| compound | space group | system | functional | calculated band gap [eV] | measured |
|---|---|---|---|---|---|
| ordered Zr₀.₅Ti₀.₅O₂ | C2/m | - | GGA-PBE | 2.66 | Zr0.5Ti0.5O2 (alloy, Pbcn): band gap = 3.65 eV (diffuse reflectance at room temperature) |
| Sc₂AsPO₈ | I4̄m2 | - | GGA-PBEsol | 4.32 | - |
| SnGe3 | R3m | (11-20) surface, 6.3 Å film, hydrogen-capped | r²SCAN | 1.29 | - |
| Fe2C | Pnnm | (001) surface, 5.6 Å film | GGA-PBE | 0.00 | - |
| SnPS3 | R-3 | - | GGA-PBEsol | 1.41 | - |
| cadmium(II) telluride | - | (110)-cut slab, with a thickness of about 14 Å | HSE06@PBE | 1.96 | - |
| In₃Ga₃As₂PSb₃ | Pm | - | PBEsol+D3(BJ) | 0.00 | - |
| Cd₆Te₅Se | P31m | - | GGA-PBE | 0.51 | - |